DFT results

Calculations on TiSi3C4 (P-4m2) with DFT (LDA) yield a calculated energy band gap of 1.0 eV. With DFT (LDA), we obtain for SnSi3O8 (Immm) an E_f of -2.7 eV atom⁻¹. Calculations on vacancy-ordered double perovskite Cs2HfI6 with DFT-r2SCAN yield a crystallographic density D_x of 4.877 g cm⁻³, a mean nearest-neighbour distance of 3.143 Å, a lattice constant a of 11.80 Å and an avg. NN distance at the Hf site (6 neighbors) of 2.848 Å. When Cs2HfI6 (Fm-3m) is measured, a = 11.609 Å (crystal structure determination). Calculations on the nickel silicide NiSi (Pnma) (fixed PtSi cell) with WC yield a calculated energy band gap of 0.0 eV. With DFT-PBE, we obtain for antifluorite Li2S (remark: without LO-TO splitting) a highest Γ-point phonon frequency of 374 cm^-1. Experiment gives it a highest zone-centre phonon of 373 cm⁻¹ (powder, Raman spectroscopy). With PET-OMAD-S (machine-learned potential), we obtain for L12 LaSn3 (Pm-3m) a ν_VRH of 0.371, a polycrystalline P-wave velocity of 3.228 km s⁻¹, a polycrystalline transverse sound velocity of 1.462 km s⁻¹ and a Debye temperature (elastic) of 164.4 K. When it is measured, the Debye temperature is 205 K (calorimetric, experimental value quoted from Bucher et al.). With PET-OMAD-S (machine-learned potential), we obtain for ordered InP0.75As0.25 (R3m) a Hill shear modulus of 29.85 GPa, a VRH Young's modulus of 77.21 GPa, a C11 of 109.5 GPa, a C12 of 42.24 GPa, a C13 of 35.17 GPa and a C33 of 116.3 GPa. With PET-OMAD-S (machine-learned potential), we obtain for the potassium lithium selenide KLiSe (P4/nmm) (remark: without LO-TO splitting) a highest Γ-point phonon frequency of 362 cm^-1.